Within HISS, MgZrIrCu [F-43m] is found to have a bulk modulus of 148 GPa.

orthorhombic TiPtSi [Pnma, No. 62] was studied in DFT-r2SCAN, where its lattice constant a equals 6.356 Å, its lattice constant b equals 3.795 Å, its lattice constant c equals 7.351 Å, its density equals 10.15 g/cm³, its mean distance to the nearest neighbour equals 2.470 Å and its shortest distance from Pt to another atom equals 2.387 Å. As measured, TiPtSi (Pnma) has a = 6.335, b = 3.801, c = 7.336 Å (powder XRD, on the paper's own axes).